1. hexagonal InGaO3 [P63/mmc], at 1.5 GPa: PET-OMat-S (machine-learned potential) volume 11.9 Å3/atom [measured: InGaO3 (P63/mmc) at ambient pressure: volume = 11.42 Å³/atom (diffraction)]
2. Hf₂NbMoN₄ [P3m1], +1.6% (0001) biaxial strain: PBE volume 11.5 Å3/atom
3. Ni₁₁Zn₂O₁₃ [Immm]: PBE+U volume 9.5 Å3/atom
4. Cu₂H₂OS [Pm]: PBE volume 11.9 Å3/atom
5. Sc₅In₂N₇ [C2/m], -0.8% (010) biaxial strain: PBEsol volume 11.4 Å3/atom
6. ordered CaS₀.₅Te₀.₅ [P-6m2]: optB88-vdW volume 34.2 Å3/atom
7. shandite-type Rh₃Pb₂Se₂: r2SCAN volume 20.1 Å3/atom
8. VW2CN2 [Cm], -1.5% biaxial strain in the (010) plane: PBEsol volume 9.4 Å3/atom
9. InBN₂ [P-6m2]: rev-vdW-DF2 volume 15.2 Å3/atom
10. Na₂Mn₃P₂Cl₂ [C2/c]: PET-OMat-S (machine-learned potential) volume 19.6 Å3/atom
11. CuAu-ordered Ga₀.₅Al₀.₅As, uniaxially strained by +1% along [001]: PBE+D3(BJ) volume 23.0 Å3/atom
12. Tl₂MnCoBr₆ [P-3m1], +2.25% (0001) biaxial strain: PBE volume 32.0 Å3/atom
13. Li2HgSiTe4 [I-42m]: PBEsol volume 29.6 Å3/atom
14. ordered Ta₀.₅Nb₀.₅N [P3m1]: PBEsol volume 12.8 Å3/atom
15. CdSiN₂ [R3m]: PET-MAD-S 1.6 (machine-learned potential) volume 12.1 Å3/atom
16. MgTiNi [P6₂22]: PBE volume 15.9 Å3/atom